Simulation summary

PBEsol+DMFT predicts that FeCo4Zn in C2/m has a theoretical band gap of 0.0 eV.
Experiment gives unstrained La2Zr2O7 (Fd-3m) a volume of 14.26 Å³/atom (diffraction). r²SCAN+SOC predicts that lanthanum zirconium oxide pyrochlore (+2.4% biaxial strain in the (111) plane) has a cell volume per atom of 15 Å3/atom.